DFT results

In experiments on LiNbO3 (R3c), the volume is 10.62 Å³/atom (293 K, diffraction). We ran DFT-PBE on ferroelectric lithium niobate (space group R3c) and found that its volume per atom is 11.0 Å³/atom. When Si7Ge (space group R3) is calculated with LAK (remark: doubtful: it includes the strain energy of another functional's geometry), the enthalpy of mixing ΔH_mix with respect to pure R3̄ germanium and R3̄ silicon is 12.13 meV atom⁻¹. When a sheet of Pt2SSe3 (space group Pm) (2 layers) is calculated with r²SCAN+D3(BJ), the calculated E_g (direct) is 1.177 eV. We ran revPBE on a (100)-oriented ordered PtGe₀.₅Si₀.₅ surface (space group Pmn2₁) (5.4 Å film) and found that its calculated band gap is 0.00 eV. When ordered Sn₀.₂₅Si₀.₇₅O₂ (space group P2) is calculated with DFT-PBEsol, the ε_s is 13.3. We ran DFT (LDA) on a neutral vacant tellurium site (Va_Te) (next to 3 Bi) in BiSnSbTe₄ (space group R3m) (28-atom cell, from the pure elements) (remark: doubtful: it includes the strain energy of another functional's geometry) and found that its formation energy E_f is 1.81 eV. When NbTa₃C₃ (space group R3m) is calculated with DFT-PBEsol, the enthalpy of formation is -0.62 eV/atom. We ran DFT-PBE on a neutral Si vacancy in HfPtSi (space group Pnma) (24-atom cell) and found that its calculated gap between the highest occupied and lowest unoccupied levels is 0.000 eV. When ordered Sc₁.₅Al₀.₅BN₃ (space group Cm) is calculated with DFT (r2SCAN) (remark: doubtful: it includes the strain energy of another functional's geometry), the enthalpy of formation is -1.33 eV/atom. We ran DFT-PBEsol on indium at the lead position (In_Pb) in CdPbSe₂ (space group R3̄m) (1 in 7) and found that its cell length a is 4.141 angstrom, its unit-cell edge length c is 20.18 angstrom, its average distance from the dopant site to its 6 nearest neighbors is 2.954 angstrom and its change in cell volume per atom is -1.062 %. We ran DFT (r2SCAN) on a neutral vacant calcium site (Va_Ca) in Au₅Ca (space group F4̄3m) (24-atom cell, Ca-rich) and found that its formation energy E_f is 3.32 eV. When antimony at the sulfur position (Sb_S) in pyrite-type CdS₂ (space group Pa3̄) (1 in 16) is calculated with PBE0 (remark: doubtful), the total spin moment per cell is 0.248 μB and the maximum site-projected spin moment is 0.048 μB. When lead at the sodium position (Pb_Na) in rock-salt sodium bromide (1 in 16) is calculated with PET-OMat-S+D3(BJ) (machine-learned potential), the substitution energy is 3.28 eV. When phosphorus at the selenium position (P_Se) (next to 3 Ti) in TiMoSe₂Te₂ (space group P3m1) (1 in 8) is calculated with r²SCAN+D3(BJ), the cell length a is 3.499 angstrom, the unit-cell edge length c is 13.29 angstrom, the average distance from the dopant site to its 3 nearest neighbors is 2.391 angstrom and the change in cell volume per atom is -1.185 %. We ran DFT (r2SCAN) on a neutral vacant scandium site (Va_Sc) in Sc₂H₃P₃O₉ (space group P6₃/m) (34-atom cell) and found that its total spin moment per cell is 3 μB and its maximum site-projected spin moment is 0.449 μB. When InCd₂SbS₄Br₂ (space group Cm) is calculated with DFT-PBE, the enthalpy of formation is -0.59 eV/atom. When a (100)-oriented Si₃C surface (space group Pmn2₁) (10.0 Å film) is calculated with PW91, the CBM depth below vacuum is 4.41 eV. We ran DFT-PBEsol on Li6VBr8 (space group Fm-3m) and found that its maximum site-projected spin moment is 2.499 μB. We ran SCAN on a neutral sulfur self-interstitial (Sᵢ) in MnCr₂S₄ (manganese thiochromite) (space group Fd3̄m) (28-atom cell) and found that its total spin moment per cell is 3.999 μB and its maximum site-projected spin moment is 4.197 μB. In the lab, FeNi3 (Pm-3m) shows a volume of 11.14 Å³/atom (diffraction). When L12 FeNi₃ (space group Pm3̄m) is calculated with DFT-PBE, the volume per atom is 11.1 Å³/atom. Experimentally, CdTe (F-43m) has a volume of 34.01 Å³/atom (diffraction). When wurtzite cadmium telluride (space group P6₃mc) is calculated with PET-OMAD-S (machine-learned potential), the volume per atom is 34.3 Å³/atom. When cubic CsMnF3 (space group Pm-3m) is calculated with DFT (r2SCAN), the calculated max. energy gap near E_F is 4.384 eV and the calculated gap between the highest occupied and lowest unoccupied levels is 4.384 eV. We ran DFT-PBE on a (010)-oriented Ti₂TaC₃ surface (space group Immm) (8.8 Å film) and found that its average nearest-neighbor distance is 2.129 angstrom, its z_max − z_min of the slab's atomic positions is 6.672 angstrom and its shortest interatomic distance is 2.052 angstrom. When Fe2Pt3Pd3 (space group P4mm) is calculated with EAM (force field), the C44 is 95.66 GPa and the VRH Poisson's ratio is 0.361. We ran optB86b-vdW on a 2D sheet of ordered CdI₁.₅Cl₀.₅ (space group R3̄m) (1 layer) and found that its ionization energy is 6.43 eV. We ran DFT-PBE on a (112̄0)-oriented B₂NP surface (space group R3m) (7.3 Å film) and found that its ionization energy is 5.04 eV. We ran DFT (r2SCAN) on a (112̄0)-oriented MgCaGe₂Si₂ surface (space group R3m) (5.8 Å film) and found that its DOS within ~0.2 eV of E_F is 0.507 states/eV per atom. When a sheet of GeSb2Se2Te2 (space group R3m) (1 layer) is calculated with hybrid DFT (HSE06) (remark: doubtful: the step to a band edge, which was taken from another method's bands, may not hold here), the calculated band gap is 0.30 eV. When a neutral carbon-on-silicon antisite defect (C_Si) in Si₄GeC₃ (space group P4̄3m) (32-atom cell, from the pure elements) is calculated with PBE+D3(BJ) (remark: doubtful: it includes the strain energy of another functional's geometry), the formation energy E_f is 3.30 eV. When AlGa₂PAs₂ (space group P3m1) is calculated with PET-OMAD-S (machine-learned potential), the bulk elastic modulus is 70 GPa. When TaYBr₈ (space group P2) is calculated with PBE+D3(BJ) (remark: doubtful), the harmonic average of the effective mass of holes over crystal directions is 1.557 m_e. We ran DFT-PBE on ordered Hf₀.₂₅Ti₀.₇₅N (space group Cmmm) and found that its volume per atom is 10.2 Å³/atom.